CsAuSe₂ (cesium gold selenide) [P4/mbm] (at 1 GPa) was studied in AK13, where its CBM effective mass equals 0.83 m0.
Li₁₄Mn₂O₉ (lithium manganese oxide) [P-3] (+1% biaxial strain in the (0001) plane) was studied in r²SCAN+rVV10, where its volume per atom equals 9.3 Å3/atom.
Within HSE06+D3(BJ), NbO2 [Fmm2] is found to have a density of states within about 0.2 eV of the Fermi energy of 0.317 states/eV per atom and a mean magnitude of the group velocity on the Fermi surface of 3.904 10⁵ m/s.
AlIn₂GaP₃Sb [Pm] (+1.6% biaxial strain in the (001) plane) was studied in HSE06, where its calculated bandgap energy equals 1.07 eV.
BaBiO3 [Pm-3m] (at 2 GPa) was studied in LDA, where its density of states within about 0.2 eV of the Fermi energy equals 0.153 states/eV per atom.
intermetallic Hf₂Sn [P6₃/mmc] was studied in PBEsol, where its density of states within about 0.2 eV of the Fermi energy equals 0.474 states/eV per atom, its Voigt–Reuss–Hill shear modulus equals 58.37 GPa, its Young's modulus (Voigt–Reuss–Hill average) equals 151.1 GPa, its elastic stiffness c11 equals 213.1 GPa, its elastic stiffness c12 equals 104.9 GPa and its elastic stiffness c13 equals 53.20 GPa.
Within PBEsol, GdCuSTe [R-3m] (-0.5% uniaxial strain along [0001]) is found to have a calculated bandgap energy of 0.50 eV.
C6H2B2Cl2O4 [P-1] was studied in HSE06+D3, where its CBM effective mass equals 2.46 m0.
Within AM05, PtPdSi₂ (platinum palladium silicide) [P2₁/m] (+2.4% biaxial strain in the (010) plane) is found to have a density of states within about 0.2 eV of the Fermi energy of 0.271 states/eV per atom.
intermetallic Ni₃CuAl₆ [P3m1] was studied in rMS-RPBEl, where its calculated bandgap energy equals 0.00 eV.
Within r2SCAN, W₆Fe₇ μ phase is found to have a magnetic moment per atom of 1.15 μ_B/atom.
Within PBEsol, Pb₃HgTe₄ (lead mercury telluride) [P1] is found to have a volume per atom of 32.7 Å3/atom.
Within r2SCAN, intermetallic ZrTiV₃Ni [R3m] (on the lattice of ZrTiV3Ir) is found to have a mean NN distance of 2.686 Å and a ⟨d⟩ from the Ni site to its 6 NNs of 2.564 Å.
cubic Laves phase LaNi₂ was studied in LDA (VWN), where its calculated bandgap energy equals 0.00 eV. Experimentally, LaNi2 (phase not stated) has a band gap of 0 eV (a metal, no gap).
intermetallic Au₆NiBi [P4/mmm] was studied in r2SCAN, where its elastic stiffness c33 equals 129.1 GPa, its elastic stiffness c44 equals 4.72 GPa, its Poisson's ratio from the Hill-averaged bulk and shear moduli equals 0.476, its polycrystalline P-wave velocity equals 2.843 km s⁻¹, its v_t (polycrystal) equals 0.608 km s⁻¹ and its θ_D from the mean sound velocity equals 78.66 K.
B₅AlP₅As [P3m1] (+1.5% uniaxial strain along [11-20]) was studied in r2SCAN, where its volume per atom equals 13.4 Å3/atom.
Within PBEsol, Cu₂SO₃ [P2₁/c] (-0.8% biaxial strain in the (010) plane) is found to have a CBM effective mass of 1.70 m0.
Mg4SSe2Te [C222] was studied in PET-OMat-S (machine-learned potential), where its volume per atom equals 27.6 Å3/atom.
Within r2SCAN, Ti5Rh4Pt [P4/mmm] (on the lattice of Ti5Co4Pt) is found to have a density of states within about 0.2 eV of the Fermi energy of 1.178 states/eV per atom.
Within r2SCAN, RhAg3Cu4 [P2/m] (+2.4% biaxial strain in the (001) plane) is found to have a lattice parameter a of 4.826 Å, a unit-cell edge length b of 2.770 Å, a unit-cell parameter c of 8.757 Å, a D_calc of 9.803 g/cc, a mean NN distance of 2.632 Å and a smallest first-neighbour distance of silver of 2.603 Å.
Mo₃Sb (molybdenum antimonide) [Pm-3n] (+2% biaxial strain in the (001) plane) was studied in SCAN, where its density of states within about 0.2 eV of the Fermi energy equals 0.670 states/eV per atom.
TiWCSi [R3m] (-2.4% biaxial strain in the (0001) plane) was studied in r2SCAN, where its (0001) out-of-plane strain equals 2.897 %.
Within PET-OMat-S (machine-learned potential), Zr₄TaGe₃ (zirconium tantalum germanide) [I4/mcm] is found to have a Voigt–Reuss–Hill shear modulus of 49.45 GPa, a Young's modulus (Voigt–Reuss–Hill average) of 131.8 GPa, an elastic stiffness c11 of 239.8 GPa, an elastic stiffness c12 of 96.91 GPa, an elastic stiffness c13 of 77.42 GPa and an elastic stiffness c33 of 203.8 GPa.
In₆N₅As [P31m] was studied in GFN1-xTB (tight binding), where its Voigt–Reuss–Hill shear modulus equals 23.00 GPa, its Young's modulus (Voigt–Reuss–Hill average) equals 62.21 GPa, its elastic stiffness c11 equals 102.1 GPa, its elastic stiffness c12 equals 52.81 GPa, its elastic stiffness c13 equals 52.12 GPa and its elastic stiffness c33 equals 115.7 GPa.
Within r2SCAN, intermetallic FePt₆Au [I4/mmm] is found to have a magnetic moment per atom of 0.00 μ_B/atom.
intermetallic Pd₂CoSn₄ [C2/m] (+3% biaxial strain in the (001) plane) was studied in PET-MAD-S 1.6 (machine-learned potential), where its volume per atom equals 20.4 Å3/atom.
Within GLLB-SC, ZrO₂ (zirconium oxide) [P4₂/nmc] (+0.75% shear strain between [001] and [110]) is found to have a calculated direct band gap of 7.324 eV. As measured, ZrO2 (tetragonal, P42/nmc) has a smallest direct gap of 5.87 eV (film, nanostructure, 5 nm layers in Al2O3 nanolaminate, Al2O3 absorption subtracted, optical transmission and reflection).
Within PBEsol, Na₃SbTe₄ [Cmmm] is found to have a volume per atom of 29.8 Å3/atom.
Within SevenNet-0 (machine-learned potential), ZrNbF₆ (zirconium niobium fluoride) [Fm-3m] is found to have a formation energy per atom of -2.93 eV/atom.
Mg₃Se₂S [Pm] was studied in r2SCAN, where its calculated direct band gap equals 3.475 eV.
intermetallic Fe₃Ni₂ [P4/mmm] (-0.8% uniaxial strain along [100]) was studied in PBEsol, where its magnetic moment per atom equals 1.68 μ_B/atom. Experimentally, unstrained Fe0.6Ni0.4 (alloy, Fm-3m) has a saturation moment per atom of 1.673 μB (5 K, SQUID magnetometry).
SiGeC2 [P3m1] (at 4 GPa) was studied in PBEsol, where its volume per atom equals 10.9 Å3/atom.